Calculated properties

DFT-r2SCAN run on orthorhombic LaNi2Al3 (Cmcm, no. 63) finished: volume per atom = 16.8 A^3/atom; vs lab value: volume 17.06 Å³/atom (diffraction)
DFT-r2SCAN run on Cu11Al9 (P2/m) finished: volume per atom = 13.5 A^3/atom
DFT-r2SCAN run on rhombohedral Ca3Pd7Ag2 (R-3m, no. 166) finished: volume per atom = 18.8 A^3/atom
r2SCAN+rVV10 run on orthorhombic Rb2AgTaSe4 (Fddd, no. 70) finished: volume per atom = 31.7 A^3/atom
r2SCAN+rVV10 run on monoclinic Tl2Ba2S3 (C2/m, no. 12) finished: volume per atom = 30.4 A^3/atom
DFT-r2SCAN run on cubic SrMgRh4 (F-43m, no. 216) finished: volume per atom = 17.5 A^3/atom
DFT-r2SCAN run on tetragonal La2Pd4AlSi3 (P-4m2, no. 115) finished: volume per atom = 18.6 A^3/atom
r2SCAN+rVV10 run on CsHgAuS2 (Cmme) finished: volume per atom = 28.1 A^3/atom
DFT-r2SCAN run on monoclinic LaAg3Ga3 (P21/m, no. 11) finished: volume per atom = 19.9 A^3/atom
r2SCAN+rVV10 run on rhombohedral potassium tetrabromogallate (R3c, no. 161) finished: volume per atom = 33.1 A^3/atom
DFT-r2SCAN run on cubic TiNi2Zn3 (Fd-3m, no. 227) finished: volume per atom = 13.4 A^3/atom
DFT-r2SCAN run on Mg2Cu (I4/mcm) finished: volume per atom = 17.8 A^3/atom; vs lab value: Mg2Cu (Fddd): volume 18.22 Å³/atom (diffraction)
DFT-r2SCAN run on Zr6MnSe2 (P-62m) finished: volume per atom = 19.7 A^3/atom
r2SCAN+rVV10 run on orthorhombic BaSrHgAs2 (Cmc21, no. 36) finished: volume per atom = 29.9 A^3/atom
DFT-r2SCAN run on orthorhombic La3Ga2Ge3 (Cmcm, no. 63) finished: volume per atom = 24.1 A^3/atom
DFT-r2SCAN run on UCuPN (P4/nmm) finished: volume per atom = 14.4 A^3/atom
DFT-r2SCAN run on Zr3Ga (I4/mmm) finished: volume per atom = 20.8 A^3/atom
r2SCAN+rVV10 run on rhombohedral KPb2InBr6 (R3, no. 146) finished: volume per atom = 37.1 A^3/atom
DFT-r2SCAN run on cubic Ta2MoMn (Fm-3m, no. 225) finished: volume per atom = 15.5 A^3/atom
DFT-r2SCAN run on tetragonal BaAu3Sn (I4mm, no. 107) finished: volume per atom = 25.6 A^3/atom
r2SCAN+rVV10 run on monoclinic LiSrIBr2 (P21/m, no. 11) finished: volume per atom = 35.6 A^3/atom
DFT-r2SCAN run on SrPd2Ag3 (P6/mmm) finished: volume per atom = 20.2 A^3/atom
DFT-r2SCAN run on hexagonal TiMn2GaC2 (P63/mmc, no. 194) finished: volume per atom = 11.0 A^3/atom
r2SCAN+rVV10 run on trigonal CsTl2Sb2Cl9 (P-3m1, no. 164) finished: volume per atom = 30.4 A^3/atom
DFT-r2SCAN run on triclinic Au6GaGe (P-1, no. 2) finished: volume per atom = 18.5 A^3/atom
DFT-r2SCAN run on monoclinic Tl2Ag2US4 (C2/m, no. 12) finished: volume per atom = 24.6 A^3/atom
r2SCAN+U run on triclinic RbCoF4 (P-1, no. 2) finished: volume per atom = 16.0 A^3/atom
r2SCAN+rVV10 run on tetragonal CsTl2ZnCl5 (I4/mcm, no. 140) finished: volume per atom = 28.9 A^3/atom
DFT-r2SCAN run on monoclinic Cs2BeO2 (C2/m, no. 12) finished: volume per atom = 23.0 A^3/atom
DFT-r2SCAN run on orthorhombic Pd4InGe (Pnma, no. 62) finished: volume per atom = 16.1 A^3/atom
r2SCAN+rVV10 run on cubic zinc aluminum telluride (Fd-3m, no. 227) finished: volume per atom = 27.2 A^3/atom
r2SCAN+U+rVV10 run on monoclinic K3CoBr6 (P21/c, no. 14) finished: volume per atom = 31.6 A^3/atom